- rhombohedral Li2NbAsO6 [R3, #146], Mo_Nb defect, 1-in-4 replacement: GGA-PBE (remark: doubtful: it includes the strain energy of another functional's geometry) substitution energy 2.63 eV
- cubic Cu2O [Pn-3m, #224], (111) facet, 9.8 Å thin film: GGA-PBEsol calculated bandgap energy 0.54 eV; vs measured: bulk Cu2O (cuprite, Pn-3m): band gap 2.1 eV
- orthorhombic BSb [Fmm2, #42], nanosheet, 3-layer stack: HSE (remark: doubtful: the cells may differ in a second way, such as a distortion that only some of them made, so their differences needn't come from the stated change) E_vac − E_VBM 5.07 eV
- rhombohedral BiFeO3 [R3c, #161]: GGA-PBE (remark: not the ground state) cell volume per atom 12.3 Å3/atom; vs measured: volume 12.36 Å³/atom (296 K, diffraction)
- monoclinic ordered GeS0.25Se0.25Te0.5 [Pm, #6], nanosheet, 2-layer stack: rev-vdW-DF2 (remark: doubtful) E_vac − E_VBM 4.76 eV
- trigonal YScGaN3 [P3m1, #156], Ca_Sc defect, 1-in-4 replacement: r2SCAN+rVV10 substitution energy 3.50 eV
- monoclinic ordered Si0.5Ge2.5N4 [Pm, #6], Cu_i^{0} defect, vs. pure elements, 28 atoms/cell: r2SCAN+D3(BJ) (remark: doubtful: it includes the strain energy of another functional's geometry) E_form 3.55 eV
- YInGa2O6 [R3]: r²SCAN calculated bandgap energy 3.03 eV